Simulation summary

At the rVV10 level, SnVTe4 (P-6m2) shows a volume of 30 Å³ per atom.
At the SG4 level, MgAgAuGeS4 (No. 82) (remark: doubtful: it includes the strain energy of another functional's geometry) shows an energy of mixing from MgAg2GeS4 and MgAu2GeS4 in the I-4 structure of -0.182 meV/atom.
According to HSE, CaMg3La2 (P4/mmm) has a density of states within about 0.4 eV of the Fermi level of 0.746 states/eV per atom and a highest zone-centre vibration of the computed cell of 203.6 cm⁻¹.
At the GGA-PBEsol level, Ta2V3 (No. 69) (pressure: 4 GPa) (remark: without LO-TO splitting) shows a highest zone-center phonon frequency of 259 cm⁻¹.
At the r2SCAN+rVV10 level, eta-Ti3N2 shows a formation energy of -1.7 eV per atom.
At the GGA-PBEsol level, CuSi2P3 (Imm2) (at 6 GPa) (remark: without LO-TO splitting) shows a highest zone-center phonon frequency of 551 cm⁻¹.
According to rSCAN, La2Al2Te (No. 166) has a calculated band gap of 0.0 eV.
At the GGA-PBEsol level, Sc3Au2Zn (No. 123) (remark: without LO-TO splitting) shows a highest zone-center phonon frequency of 235 cm⁻¹.
At the r²SCAN level, ZrSiC2 (No. 160) shows a calculated smallest direct gap of 1.170 eV.
According to PET-OMAD-S (machine-learned potential), BeTe (Cmc21) has a volume of 22 Å³ per atom.
According to r²SCAN, TaPd4 (No. 87) has a density of 13.26 g/cm³, a mean distance to the nearest neighbour of 2.748 Å, a lattice constant a of 6.289 Å, a lattice constant c of 3.842 Å and a mean distance from the Ta site to its 12 nearest neighbours of 2.773 Å.
At the HISS level, cupric selenite (No. 11) shows a net magnetic moment of 0.2 μB per atom. Experimentally, CuSeO3 (Pnma) has a saturation moment per atom of 0.14 μB (powder, magnetometry).
According to MACE-MPA-0 (machine-learned potential), Ru2AlNi (No. 25) has a shear modulus (Hill average) of 80.73 GPa, a Young's modulus (Hill average) of 212.1 GPa, a Poisson's ratio (Hill average) of 0.314, a longitudinal speed of sound in a polycrystal of 5.749 km/s, a transverse speed of sound in a polycrystal of 2.996 km/s and an elastic Debye temperature of 421.4 K.
According to GGA-PBEsol, strontium dioxide (No. 15) ((001) in-plane biaxial strain of -2.25%, no out-of-plane cell relaxation) has a calculated band gap of 3.0 eV.
According to GGA-PBEsol, Mg2ScZrAu2Cu2 (No. 115) (remark: without LO-TO splitting) has a highest zone-center phonon frequency of 278 cm⁻¹.
According to GGA-PBEsol, indium orthoniobate (No. 65) has a formation energy of -2.3 eV per atom.
At the HSE level, lutetium orthoaluminate (No. 167) shows a calculated smallest direct gap of 6.947 eV.
According to r²SCAN, Mg2AsN3 (No. 36) has a volume of 12 Å³ per atom.
According to r2SCAN+D3(BJ), Cd4SnGeO8 (No. 12) has a calculated band gap of 0.8 eV.
According to PBEsol on HSE06 bands with spin–orbit coupling, InAlSb2 (P-4m2) (+1% biaxial strain in the (001) plane) has an electron mobility at 300 K (mean over directions) of 7936 cm²/(V s), an electron mobility at 300 K (in the strained plane, on average) of 7842 cm²/(V s), an electron mobility at 300 K (normal to the strained plane) of 8125 cm²/(V s), a hole mobility at 300 K (mean over directions) of 360.0 cm²/(V s), a hole mobility at 300 K (in the strained plane, on average) of 356.8 cm²/(V s) and a hole mobility at 300 K (normal to the strained plane) of 366.6 cm²/(V s). When In0.5Al0.5Sb (alloy, F-43m) is measured, the hole mobility is 80 cm²/(V s) (298 K, p-type).
According to DFT-LDA, InAl5As6 (No. 21) has a volume of 23 Å³ per atom.
According to HSE, perovskite bismuth indate (No. 33) (+1.5% biaxial strain parallel to (010)) (remark: without LO-TO splitting) has a highest zone-center phonon frequency of 598 cm⁻¹.
According to HSE, Ba4SiGeTe8 (No. 6) has a formation energy of -1.2 eV per atom.
At the TM level, Sr4PbO5 (No. 79) shows a volume of 17 Å³ per atom.